First-principles data

1. KSrYF$_{6}$ (P$\bar{6}$, hexagonal): PBEsol ΔSCF, scaled to measurement estimated position of the lowest-energy 4f–5d absorption of trivalent cerium 5.09 eV
2. SrAlSiN$_{3}$ (Cc, monoclinic): PBEsol ΔSCF, scaled to measurement estimated position of the lowest-energy 4f–5d absorption of trivalent cerium 2.94 eV